First-principles data

revPBE predicts that lead zirconate (Amm2) has a calculated direct band gap of 2.954 eV.
PBEsol predicts that T2-MgAl2C2 (P-3m1) (-2.4% biaxial strain in the (11-20) plane) has a calculated direct band gap of 2.719 eV.
r2SCAN predicts that Sc3GaAlN5 (I4mm) (+0.75% biaxial strain in the (001) plane) has a calculated direct band gap of 0.762 eV.
PBE0@PBE gives In2O3 (C2/c) a calculated direct band gap of 3.337 eV. As measured, In2O3 (cubic, Ia-3) has a band gap of 2.8 eV (direct).
HSE06 gives GeSi3O8 (C2) (under biaxial strain of +1.6% in the (001) plane, other dimensions fixed) a calculated direct band gap of 6.896 eV.
PBEsol+D3 predicts that CdZn2Te3 (P3m1) ([1-100] axis strained uniaxially by +2%) has a calculated direct band gap of 0.561 eV.
PBEsol gives Zn2SiGeN4 (Pc) a calculated direct band gap of 2.736 eV.
GW (G₀W₀@PBE) gives ZnSiN2 (P3m1) a calculated direct band gap of 1.973 eV.
LDA predicts that YSiGeNbO8 (I-4m2) has a calculated direct band gap of 3.251 eV.
HSE06 gives cubic perovskite lead metastannate a calculated direct band gap of 4.170 eV. Measurements on PbSnO3 (Fd-3m) find a band gap of 2.8 eV (powder, UV-vis diffuse reflectance).
PBE gives InGaAl2N4 (P3m1) (under biaxial strain of -2% in the (0001) plane) a calculated direct band gap of 1.092 eV.
HSEsol gives Ga2Al3As5 (I-4m2) a calculated direct band gap of 1.730 eV.
HSE06@PBE predicts that yttrium orthoaluminate (R-3c) has a calculated direct band gap of 7.077 eV.
HSE06 predicts that Al3PAs2 (Imm2) has a calculated direct band gap of 2.317 eV.
GW (G₀W₀@PBE) gives α-quartz silica (5 GPa) a calculated direct band gap of 9.282 eV. As measured, SiO2 (P42/mnm) at ambient pressure has an optical gap of 8.75 eV (single crystal, 290 K, optical absorption threshold).
HSE06@PBE predicts that GeTe2O6 (P21/c) has a calculated direct band gap of 5.560 eV.